First-principles data

ordered In0.5Ga0.5Se (P6_3mc), free-standing 2D crystal, thickness 1 layer; LDA (remark: doubtful); EA: 4.2 eV
BiSbSeTe2 (Pm), sheet, 1 layer; PET-OMat-S+D3(BJ) (machine-learned potential); cleaving energy: 0.4 J/m²
dhcp aluminium (P6_3/mmc), (0001) facet, t_film = 6.9 Å; rSCAN (remark: doubtful); mean density of states in a window of roughly ±0.2 eV centred on E_F: 0.267 states/eV per atom
Al2PSb (P-4m2), neutral Sb-on-P antisite, 32-atom cell, from the pure elements; revPBE+D3(BJ) (remark: doubtful: it includes the strain energy of another functional's geometry); ΔE_f: 0.5 eV
Sn3SSe5, neutral Se vacancy (site 2 of 5) in a sheet, 27-atom supercell, referenced to the pure elements; PET-OMat-S (machine-learned potential); ΔE_f: 1.3 eV
Ta2O5 (Cmmm), (010) surface, 6.5 Å film; SevenNet-0+D3(BJ) (machine-learned potential); surface energy σ: 0.8 J/m²
titanium iron antimonide TiFeSb, film with its surfaces parallel to the (110) planes, approximately 8 Å thick, with Zn on the outermost Ti sites; LDA; mean density of states in a window of roughly ±0.2 eV centred on E_F: 0.955 states/eV per atom; spin polarisation in the vicinity of the Fermi level: -22.66 %; largest atomic spin magnetic moment: 0.726 μ_B
copper indium ditelluride (I-42d); PBEsol; average volume per atom: 30 Å³ per atom; vs experiment: volume 29.33 Å³/atom (diffraction)
ordered Hf0.5Zr0.5N (P4/mmm), N-site As (next to 2 Hf and 4 Zr), sublattice concentration 1/16; PBEsol; substitutional energy: 5.3 eV
GeSiN2O (P2_1), (100) facet, t_film = 4.8 Å; PBEsol; EA: 4.3 eV
CoAl7 (P2/m), (110) surface, 12.1 Å film; MEAM (force field); surface energy σ: 0.8 J/m²
ordered Hf0.5Zr0.5Se2 (C2/m), free-standing 2D crystal, 2-layer stack; LDA; valence band maximum below the vacuum level: 5.7 eV